Calculated properties

| Compound | Space group | Theory | Remark | Result | observed |
|---|---|---|---|---|---|
| orthorhombic Al₂NbO₈P | Cmmm, #65 | SevenNet-l3i5 (machine-learned potential) | - | shear modulus (Hill average) 130.0 GPa; Young's modulus (Hill average) 322.0 GPa; Poisson's ratio (Hill average) 0.239; longitudinal speed of sound in a polycrystal 9.184 km/s; transverse speed of sound in a polycrystal 5.380 km/s; elastic Debye temperature 840.8 K | - |
| hexagonal N₂SbSc₄Te | P6̄m2, #187 | SevenNet-0 (machine-learned potential) | - | shear modulus (Hill average) 47.53 GPa; Young's modulus (Hill average) 124.2 GPa; elastic constant C11 171.1 GPa; elastic constant C12 87.14 GPa; elastic constant C13 71.00 GPa; elastic constant C33 166.8 GPa | - |
| tetragonal BrI₄Li₅ | I4/mmm, #139 | DFT (PBEsol) | - | shear modulus (Hill average) 15.08 GPa; Young's modulus (Hill average) 37.12 GPa; elastic constant C11 43.99 GPa; elastic constant C12 12.27 GPa; elastic constant C13 13.26 GPa | - |
| tetragonal Al₂CuPt | I4̄m2, #119 | EAM (force field) | - | shear modulus (Hill average) 47.68 GPa; Young's modulus (Hill average) 128.9 GPa; elastic constant C11 192.3 GPa; elastic constant C12 124.3 GPa; elastic constant C13 124.8 GPa; elastic constant C33 172.3 GPa | - |
| orthorhombic BiGeY | Cmcm, #63 | SevenNet-l3i5 (machine-learned potential) | - | shear modulus (Hill average) 21.32 GPa; Young's modulus (Hill average) 57.20 GPa; Poisson's ratio (Hill average) 0.341; longitudinal speed of sound in a polycrystal 3.366 km/s; transverse speed of sound in a polycrystal 1.652 km/s; elastic Debye temperature 185.9 K | - |
| orthorhombic C₄Hf₂MoZr | Pmmm, #47 | DFT (PBEsol) | - | shear modulus (Hill average) 191.3 GPa; Young's modulus (Hill average) 464.5 GPa; Poisson's ratio (Hill average) 0.214; longitudinal speed of sound in a polycrystal 7.082 km/s; transverse speed of sound in a polycrystal 4.272 km/s; elastic Debye temperature 619.0 K | - |
| orthorhombic GeSi₇ | Pmm2, #25 | PET-OMAD-S (machine-learned potential) | - | shear modulus (Hill average) 49.10 GPa; Young's modulus (Hill average) 123.5 GPa; Poisson's ratio (Hill average) 0.258; Vickers hardness (empirical estimate) 7.414 GPa; longitudinal speed of sound in a polycrystal 7.396 km/s; transverse speed of sound in a polycrystal 4.225 km/s | - |
| tetragonal CdMgSb₄Si₂ | I4̄, #82 | Hartree-Fock | - | shear modulus (Hill average) 33.05 GPa; Young's modulus (Hill average) 81.90 GPa; elastic constant C11 86.32 GPa; elastic constant C12 34.00 GPa; elastic constant C13 38.22 GPa; elastic constant C33 77.16 GPa | - |
| NiAg3 | P4/mmm | PET-OMat-S (machine-learned potential) | - | shear modulus (Hill average) 27.40 GPa; Young's modulus (Hill average) 75.64 GPa; elastic constant C11 146.4 GPa; elastic constant C12 67.37 GPa; elastic constant C13 101.6 GPa; elastic constant C33 113.9 GPa | - |
| orthorhombic InMgSc₂ | Pmmm, #47 | MACE-MPA-0 (machine-learned potential) | - | shear modulus (Hill average) 24.58 GPa; Young's modulus (Hill average) 63.88 GPa; Poisson's ratio (Hill average) 0.299; longitudinal speed of sound in a polycrystal 4.553 km/s; transverse speed of sound in a polycrystal 2.436 km/s; elastic Debye temperature 285.0 K | - |
| cubic FeSbV | F4̄3m, #216 | PET-OMat-S (machine-learned potential) | - | shear modulus (Hill average) 61.01 GPa; Young's modulus (Hill average) 161.2 GPa; elastic constant C11 280.7 GPa; elastic constant C12 84.89 GPa; elastic constant C44 44.02 GPa; Poisson's ratio (Hill average) 0.321 | - |
| hexagonal AgAlCu₂ | P6̄m2, #187 | PET-OMAD-S (machine-learned potential) | - | shear modulus (Hill average) 50.76 GPa; Young's modulus (Hill average) 133.8 GPa; elastic constant C11 183.2 GPa; elastic constant C12 94.71 GPa; elastic constant C13 81.35 GPa; elastic constant C33 219.9 GPa | - |
| Y6In2GaP3 | C2/m | PET-OMat-S (machine-learned potential) | - | shear modulus (Hill average) 34.37 GPa; Young's modulus (Hill average) 86.34 GPa; highest zone-centre vibration of the computed cell 304.0 cm⁻¹; energy of mixing from Y2InP and Y2GaP in the R-3m structure 10.70 meV/atom; Poisson's ratio (Hill average) 0.256; longitudinal speed of sound in a polycrystal 4.586 km/s | - |
| monoclinic InSb₂ScSe₆ | Pm, #6 | DFT-LDA | - | shear modulus (Hill average) 17.50 GPa; Young's modulus (Hill average) 45.55 GPa; highest zone-centre vibration of the computed cell 255.9 cm⁻¹; Poisson's ratio (Hill average) 0.301 | - |
| orthorhombic Al₂GaN₄Sc | Pmm2, #25 | PET-OMAD-S (machine-learned potential) | - | shear modulus (Hill average) 74.19 GPa; Young's modulus (Hill average) 195.1 GPa; Poisson's ratio (Hill average) 0.315; longitudinal speed of sound in a polycrystal 8.260 km/s; transverse speed of sound in a polycrystal 4.292 km/s; elastic Debye temperature 632.1 K | - |
| orthorhombic magnesium orthogermanate | Imma, #74 | PET-OMat-S (machine-learned potential) | - | shear modulus (Hill average) 87.45 GPa; Young's modulus (Hill average) 218.0 GPa; energy relative to the Fd-3m structure 38.91 meV/atom; Poisson's ratio (Hill average) 0.246; longitudinal speed of sound in a polycrystal 7.969 km/s; transverse speed of sound in a polycrystal 4.623 km/s | Mg2GeO4 (Pnma): transverse speed of sound 4.22 km/s (polycrystal, 98.3% dense, 293 K, ultrasonic); Mg2GeO4 (olivine structure, Pnma): longitudinal speed of sound 7.4 km/s (polycrystal, bulk density 4.028 g/cm3); Mg2GeO4 (spinel, Fd-3m): shear modulus 110 GPa (single crystal, 298 K) |
| Ga5AlP2Sb4 | P3m1 | PET-OMAD-S (machine-learned potential) | - | shear modulus (Hill average) 29.53 GPa; Young's modulus (Hill average) 75.34 GPa; elastic constant C11 98.00 GPa; elastic constant C12 35.46 GPa; elastic constant C13 30.74 GPa; elastic constant C33 114.7 GPa | - |
| tetragonal Al₃PTe₂ | I4/mmm, #139 | r2SCAN meta-GGA | - | shear modulus (Hill average) 25.80 GPa; Young's modulus (Hill average) 63.18 GPa; elastic constant C11 158.7 GPa; elastic constant C12 20.00 GPa; elastic constant C13 14.01 GPa; elastic constant C33 29.84 GPa | - |
| Mg2Ti2Zr | I4/mmm | PET-OMAD-S (machine-learned potential) | doubtful: it relaxed to a cell whose proportions differ from the given one's by over 8% | shear modulus (Hill average) 21.90 GPa; Young's modulus (Hill average) 58.90 GPa; elastic constant C11 127.9 GPa; elastic constant C12 12.29 GPa; elastic constant C13 50.95 GPa; elastic constant C33 84.26 GPa | - |
| monoclinic Ga₂HgS₂Se₂ | C2, #5 | PET-OMat-S (machine-learned potential) | - | shear modulus (Hill average) 19.99 GPa; Young's modulus (Hill average) 50.11 GPa; Poisson's ratio (Hill average) 0.253; longitudinal speed of sound in a polycrystal 3.398 km/s; transverse speed of sound in a polycrystal 1.953 km/s; elastic Debye temperature 219.6 K | - |
| tetragonal AlInO₂ | I4mm, #107 | MACE-MPA-0 (machine-learned potential) | - | shear modulus (Hill average) 41.84 GPa; Young's modulus (Hill average) 110.1 GPa; elastic constant C11 147.8 GPa; elastic constant C12 122.1 GPa; elastic constant C13 50.04 GPa; elastic constant C33 162.8 GPa | - |
| PrAgO | P4/nmm | MACE-MPA-0 (machine-learned potential) | - | shear modulus (Hill average) 27.83 GPa; Young's modulus (Hill average) 72.99 GPa; elastic constant C11 107.9 GPa; elastic constant C12 49.46 GPa; elastic constant C13 42.97 GPa; elastic constant C33 95.24 GPa | - |
| hexagonal BaINSr | P6̄m2, #187 | PET-OMat-S (machine-learned potential) | - | shear modulus (Hill average) 20.16 GPa; Young's modulus (Hill average) 51.23 GPa; elastic constant C11 64.60 GPa; elastic constant C12 26.46 GPa; elastic constant C13 20.05 GPa; elastic constant C33 72.36 GPa | - |
| Ti4MoWAl6 | C2/m | EAM (force field) | - | shear modulus (Hill average) 16.27 GPa; Young's modulus (Hill average) 45.43 GPa; Poisson's ratio (Hill average) 0.396; longitudinal speed of sound in a polycrystal 4.332 km/s; transverse speed of sound in a polycrystal 1.799 km/s; elastic Debye temperature 233.7 K | - |